Within vdW-DF-cx, Ti2AlC MAX phase in P63/mmc (remark: without LO-TO splitting) is found to have a maximum zone-center phonon frequency (no LO-TO splitting) of 659 cm-1. Within DFT (r2SCAN), hexagonal Y$_{5}$Pb$_{3}$ in P6$_{3}$/mcm, hexagonal is found to have a net spin moment of 0.05 μB/atom. tetragonal NaInTe$_{2}$ in I4/mcm, tetragonal was studied in PBE0, where its calculated electronic band gap equals 2.05 eV. Within RPBE, Lu in P63/mmc is found to have a spin moment of lutetium of 0.00 μ_B. Within r2SCANh, monoclinic MnSiO$_{3}$ in P2$_{1}$/c, monoclinic is found to have an average volume per atom of 11.4 A^3/atom. In experiments on it, the volume is 11.39 Å³/atom (diffraction). Within rev-vdW-DF2, rhombohedral YFe$_{3}$ in R$\bar{3}$m, rhombohedral is found to have an average volume per atom of 14.6 A^3/atom. Within r2SCAN+D3, 1T-NiTe$_{2}$ in P$\bar{3}$m1, trigonal is found to have a P-wave velocity of 3.49 km/s, a speed of sound (shear) of 1.92 km/s and a T$_{D}$ of 215 K. shandite-type Co$_{3}$Sn$_{2}$S$_{2}$ was studied in BLYP, where its E$_{f}$ equals -0.21 eV/atom. CdSiP$_{2}$ chalcopyrite was studied in HSE06+D3 (remark: without LO-TO splitting), where its maximum zone-center phonon frequency (no LO-TO splitting) equals 515 cm-1. Within vdW-DF-cx, cerussite (PbCO3) in Pnma is found to have a cell parameter a of 6.049 Å, a cell length b of 5.193 Å and a lattice constant c of 8.502 Å. In experiments on PbCO3 (Pnma), a = 5.182, b = 8.495, c = 6.144 Å (aragonite type, single crystal, 300 K, Pmcn setting, single-crystal XRD, on the paper's own axes). C15 TmPt$_{2}$ was studied in OFR2 (remark: 4f moments left out), where its net spin moment equals 0.00 μB/atom. Within revTPSS, tetragonal MnGeAs$_{2}$ in I$\bar{4}$2d, tetragonal is found to have an E$_{f}$ of 0.04 eV/atom. Within DFT (r2SCAN), Hg3Se2Br2 in C2/m is found to have an average volume per atom of 30.2 A^3/atom. Measurements on it find a volume of 28.79 Å³/atom (diffraction). Cs2W3O9(TeO3) in P63 was studied in B3LYP, where its average volume per atom equals 17.2 A^3/atom. Experiment gives it a volume of 16.03 Å³/atom (296 K, diffraction). Within DFT (LDA), cubic Mg$_{3}$Al$_{2}$Si$_{3}$O$_{12}$ in Ia$\bar{3}$d, cubic is found to have a calculated electronic band gap of 5.33 eV. In the lab, Mg3Al2Si3O12 (Ia-3d) shows a band gap of 8.7 eV (pyrope, 300 K, normal-incidence specular reflectance). β-Nb$_{3}$Br$_{8}$ was studied in vdW-DF-cx, where its net spin moment equals 0.00 μB/atom.